First-principles data

When beta-HfNI is calculated with HSE06 with spin-orbit coupling, the theoretical band gap is 1.32 eV.
Measurements on La2NiMnO6 (P21/c) find an optical gap of 1.42 eV (assuming direct allowed transitions, at an unstated temperature, from a Tauc plot of absorption, on a polycrystal). When rhombohedral double perovskite La2NiMnO6 is calculated with hybrid DFT (HSE06), the theoretical band gap is 2.67 eV.
When Br1 F2 Fe1 (C2221) is calculated with r2SCAN+U, the ΔE_f is -1.88 eV per atom.
When Co1 Si1 Ta1 (Pnma) (without spin polarization) is calculated with DFT (r2SCAN), the volumetric mass density is 11.38 g/cm^3, the energy of cohesion is 6.46 eV per atom and the DOS at the Fermi level is 0.216 per eV per atom.